According to rVV10, TeS (space group C2) (remark: doubtful: it relaxed to a cell whose proportions differ from the given one's by over 8%) has a B_0 of 24 GPa.
At the r²SCAN level, the point defect Zr(Ca) in Ca2AuZn4Si3 (space group P-4m2) (1/8 substitution) shows an electronic density of states near the Fermi level (within about 0.4 eV) of 0.244 states/eV per atom.
At the HSE level, a (11-20)-oriented surface of PbCdSnS3 (space group P3m1) (6.0 Å thick layer) shows a surface formation energy of 0.34 J/m².
According to HSE, monoclinic sodium hexafluoroscandate has a computed largest eigenvalue gap in the neighborhood of the Fermi level of 9.146 eV and a computed HOMO-LUMO gap of 9.146 eV.
At the r²SCAN level, the neutral point defect V(Cu) in DyFe4Cu3O12 (space group Im-3) (40-site supercell) shows an electronic density of states near the Fermi level (within about 0.4 eV) of 0.357 states/eV per atom, a spin polarisation of the electronic states near the Fermi level of -29.65 %, a total spin moment per cell of 35.12 μ_B and a highest spin magnetic moment among all atomic sites of 4.865 μ_B.
At the r2SCAN+D3(BJ) level, TaNbAgS4 (space group P3m1) shows a volume of 18.6 Å³/atom.
At the MS1 level, the neutral point defect V(Mg) in CaMg4Au2 (space group P42/mnm) (28-atom supercell, elemental reference states) (remark: doubtful: it includes the strain energy of another functional's geometry) shows a formation enthalpy of 1.36 eV.
According to r²SCAN, the point defect Ni(In) in indium vanadate-V (1/4 substitution) has a total spin moment per cell of 3 μ_B and a highest spin magnetic moment among all atomic sites of 1.903 μ_B.
At the EAM (force field) level, a (100)-oriented surface of CoPdNi2 (space group I-4m2) (3.6 Å thick layer) shows a surface formation energy of 1.81 J/m².
According to HISS, La2Y2BiSb (space group Imma) has an electronic density of states near the Fermi level (within about 0.4 eV) of 0.622 states/eV per atom and a mixing energy relative to LaYBi and LaYSb in the P4/nmm structure of 2.110 meV per atom.
At the HISS level, the (100) surface of Mg4NiO5 (space group C2/m) (8.6 Å film) shows a computed bandgap energy of 0.87 eV.
According to r²SCAN, CuPtBiS3 (space group P212121) has a unit-cell parameter a of 4.954 Å, a unit cell dimension b of 7.752 Å and a unit-cell parameter c of 12.64 Å. Measurements on it find a = 4.925, b = 7.715, c = 12.838 Å (diffraction, on the paper's own axes).
According to LDA, a (100)-oriented surface of Cs2PbCl2At2 (space group I4/mmm) (8.5 Å thick layer) has an IP of 5.16 eV.
At the r2SCAN+D3(BJ) level, a two-dimensional structure of HfZr2STe5 (space group Cm) (2-layer-thick film) shows an electronic density of states near the Fermi level (within about 0.2 eV) of 0.183 states/eV per atom.
At the HSE level, a (10-10)-oriented surface of Au5Al (space group P-62m) (12.9 Å thick layer) shows a computed bandgap energy of 0.00 eV.
According to HSE, a (100)-oriented surface of V2Pd5 (space group C2/c) (12.1 Å thick layer) has an electronic density of states near the Fermi level (within about 0.2 eV) of 0.373 states/eV per atom, a spin polarisation of the electronic states near the Fermi level of 6.74 % and a highest spin magnetic moment among all atomic sites of 2.220 μ_B.
At the r2SCAN+SOC level, the neutral point defect v(C) (site 5 of 5) in Nb3WVC5 (space group R3m) (40-atom supercell, elemental reference states) (remark: doubtful: it includes the strain energy of another functional's geometry) shows a formation enthalpy of -0.52 eV.
At the r²SCAN level, the (010) surface of TiAl2 (space group Pmmn) (5.6 Å film) shows an average nearest-neighbor distance of 2.747 Å, a slab thickness between the outermost nuclei of 3.849 Å and a shortest nearest-neighbor distance of 2.740 Å.
At the HSE level, Fe6PtPdNi2 (space group P4mm) shows an E_f of -0.26 eV atom⁻¹.
According to HSE, the point defect In(Sn) (site 2 of 3) in AuCu2Sn3 (space group P-3m1) (1/18 substitution) has an electronic density of states near the Fermi level (within about 0.4 eV) of 0.280 states/eV per atom.
According to OFR2, PtPd6Ag (space group Fm-3m) has an electronic density of states near the Fermi level (within about 0.4 eV) of 1.343 states/eV per atom.
At the GGA-PBEsol level, a neutral Ba vacancy in BaIrRhP2 (space group I-4m2) (25-atom cell, from the pure elements) shows a formation enthalpy of 2.55 eV.
According to r²SCAN, the (110) surface of CaMgLa2 (space group P4mm) (13.0 Å film) has a surface formation energy of 0.67 J/m².
According to WC, La3AuGa2 (space group P4/mmm) has an electronic density of states near the Fermi level (within about 0.2 eV) of 0.997 states/eV per atom.
At the LDA level, a (11-20) surface slab of KCuTe (around 11 Å in thickness, indices relative to the ordered structure's axes, outermost K exchanged for Na) shows a computed bandgap energy of 1.43 eV.
According to PET-OMat-S (machine-learned potential), Ta2NbW3Mo6 (space group Immm) has a G_VRH of 103.9 GPa, a Young's modulus (Voigt–Reuss–Hill average) of 273.5 GPa, a polycrystalline Poisson's ratio ν (Hill average) of 0.316, a polycrystalline longitudinal elastic wave velocity v_l of 5.379 km s⁻¹, a shear sound speed (polycrystalline) of 2.788 km s⁻¹ and a Debye temperature from elastic constants of 365.8 K.
At the WC level, the (100) surface of Sc2Cu2Zn (space group P4/mbm) (10.5 Å film) (remark: doubtful: it includes the strain energy of another functional's geometry) shows a surface formation energy of 1.56 J/m².
According to GGA-PBEsol, the neutral point defect Zn(Mg) (next to 8 Au and 4 Zn) in Mg2PdAu4Zn (space group P4/mmm) (32-site supercell) has an electronic density of states near the Fermi level (within about 0.4 eV) of 0.300 states/eV per atom.
At the r²SCAN level, a (100)-oriented surface of WMo10 (space group C2/m) (14.3 Å thick layer) shows a vacuum work function of 4.30 eV.
According to LAK, the neutral point defect Se(Te) (site 1 of 3) in MgCd3SeTe3 (space group R3m) (32-atom supercell, elemental reference states) (remark: doubtful: it includes the strain energy of another functional's geometry) has a formation enthalpy of -0.72 eV.
According to optB88-vdW, the (100) surface of Pd7InSb2 (space group I4/mmm) (6.0 Å film) (remark: doubtful: it includes the strain energy of another functional's geometry) has a surface formation energy of 1.20 J/m².
At the PET-OMat-S (machine-learned potential) level, the neutral point defect Nb(Sc) in ScNbPd6 (space group P4/mmm) (32-atom supercell, elemental reference states) shows a formation enthalpy of 2.49 eV.